Simulation summary

When HfFe2B2 (I4/mmm) (biaxially strained by +1.5% in the (001) plane) is calculated with DFT (PBEsol), the volume is 10.3 Å3/atom.

We ran DFT (PBEsol) on HfMo2C2 (R-3m) and found that its volume is 12.1 Å3/atom.

We ran EAM (force field) on Ta6MoW4Cu (Imm2) and found that its volume is 16.6 Å3/atom.

When NiCuAl2 (P4/mmm) (biaxially strained by -1% in the (001) plane) is calculated with optB88-vdW, the volume is 12.5 Å3/atom.

When 1T-NbS2 (ε_[11-20] = +1%, uniaxial) is calculated with GFN1-xTB (tight binding), the volume is 15.4 Å3/atom.

We ran PBEsol+D3(BJ) on KLiTlAs (R3m) and found that its volume is 26.0 Å3/atom.

When Y2Ru6Al3B (P-6m2) is calculated with DFT (PBEsol), the volume is 15.8 Å3/atom.

We ran DFT-LDA on 15R-ZnS (biaxially strained by +3% in the (0001) plane) and found that its volume is 19.7 Å3/atom. In the lab, unstrained ZnS (15-layer polytype, R3m) shows a volume of 19.85 Å³/atom (diffraction).

We ran DFT (r2SCAN) on Ag4WO5 (I4/m) (+2% biaxial strain in the (001) plane) and found that its volume is 14.3 Å3/atom.

We ran DFT (PBEsol) on MgRh6Pt (C2/m) (under an applied pressure of 2.5 GPa) and found that its volume is 13.8 Å3/atom.

When Nb3Ru2Mo2 (R-3m) is calculated with DFT (r2SCAN), the volume is 15.9 Å3/atom.

When Ge5S2SeTe2 (C2/m) is calculated with DFT (PBEsol), the volume is 22.0 Å3/atom.

When VPd5Te (P4/mmm) (ε_[001] = +0.75%, uniaxial) is calculated with CHGNet 0.3.0 (machine-learned potential), the volume is 17.2 Å3/atom.

We ran DFT (PBEsol) on TaW2BC (Pmc21) and found that its volume is 11.6 Å3/atom.

When Y3Sc3RhPbSi (P-6) is calculated with DFT (PBEsol), the volume is 23.1 Å3/atom.

When MnNi7 (Fm-3m) (under an applied pressure of 16 GPa) is calculated with DFT (r2SCAN), the volume is 10.1 Å3/atom.

When Li2KICl2 (I-42m) is calculated with DFT (r2SCAN), the volume is 26.8 Å3/atom.

When Pd2Sb (Cmc2_1) is calculated with SOGGA, the volume is 16.9 Å3/atom.

We ran MACE-MPA-0 (machine-learned potential) on GdIn4 (P2_1/m) and found that its volume is 25.9 Å3/atom.

When MnNi2In3 (P4/mmm) is calculated with MACE-MPA-0 (machine-learned potential), the volume is 16.4 Å3/atom.

We ran DFT (r2SCAN) on ReSTe (F-43m) (ε_[110] = -3%, uniaxial) and found that its volume is 21.4 Å3/atom. In experiments on unstrained ReSTe (F-43m), the volume is 21.19 Å³/atom (diffraction).

We ran rVV10 on C18H12F4 (P-1) (ε_[010] = +2%, uniaxial) and found that its volume is 9.9 Å3/atom. In experiments on unstrained C18H12F4 (P-1), the volume is 10.41 Å³/atom (183 K, diffraction).

When GeZrO3 (P4mm) is calculated with DFT (r2SCAN), the volume is 14.0 Å3/atom.

When Cs2LiRuC6N6 (Fm-3m) is calculated with DFT (r2SCAN), the volume is 19.2 Å3/atom.

We ran DFT (PBEsol) on In2Si2O7 (Fd-3m) (at 15 GPa) and found that its volume is 9.1 Å3/atom. Experimentally, In2Si2O7 (C2/m) at ambient pressure has a volume of 11.89 Å³/atom (300 K, diffraction).

We ran HSE06+D3 on C2H10N2OS3W (P2_1/c) and found that its volume is 11.6 Å3/atom. In experiments on it, the volume is 11.75 Å³/atom (293 K, diffraction).

When ZnY2GeN4 (I-42m) is calculated with DFT (r2SCAN), the volume is 14.8 Å3/atom.

We ran SCAN+rVV10 on La5As4P (I4/mmm) and found that its volume is 29.1 Å3/atom.

When RbSc5Te4Se4 (Cm) (biaxially strained by +1.2% in the (001) plane) is calculated with DFT (PBEsol), the volume is 28.2 Å3/atom.

We ran DFT (PBEsol) on CaBaTi2O6 (P4mm) and found that its volume is 12.0 Å3/atom.

We ran hybrid DFT (HSE06) on W6IrRh (Pm-3) and found that its volume is 15.4 Å3/atom.

We ran DFT (PBEsol) on KTi2PbO6 (C2/c) and found that its volume is 15.7 Å3/atom.